Calculated properties

| Crystal | Space group | Case | Theory | Remark | Result | experiment |
|---|---|---|---|---|---|---|
| hexagonal ordered InSe0.5S0.5 | P6_3mc, #186 | - | HSE06@PBE | - | computed band gap E_g 1.3 eV | - |
| monoclinic ordered Sb2S2.5Se0.5 | Cm, #8 | isolated sheet, 1 layer thick | HSE06@PBE | - | computed band gap E_g 1.2 eV | - |
| hexagonal PtAs | P6_3/mmc, #194 | substitutional Ge on the As site (Ge(As)), 25% Ge substitution | DFT (r2SCAN) | - | electronic density of states near the Fermi level (within about 0.4 eV) 0.421 states/eV per atom | - |
| (001) MnP-type palladium monosilicide surface | - | d_slab = 12.1 Å | RPBE | - | workfunction 4.5 eV | - |
| α-diplatinum silicide | - | - | PET-OMat-S (machine-learned potential) | - | formation energy per atom -0.7 eV/atom | formation enthalpy -190 kJ/mol (298.15 K, calorimetry) |
| trigonal AlGaNAs | P3m1, #156 | substitutional Ge on the Ga site (Ge(Ga)), 1-in-9 replacement | DFT (r2SCAN) | - | electronic density of states near the Fermi level (within about 0.4 eV) 0.127 states/eV per atom | - |
| monoclinic Mo2WNbS8 | Pm, #6 | isolated sheet, 2L | DFT (r2SCAN) | - | electronic density of states near the Fermi level (within about 0.2 eV) 0.290 states/eV per atom | - |
| (11-20) hexagonal TiIn2MgN4 surface | P-6m2, #187 | d_slab = 5.3 Å | DFT (PBE) | doubtful: it includes the strain energy of another functional's geometry | surface energy 1.4 J/m2 | - |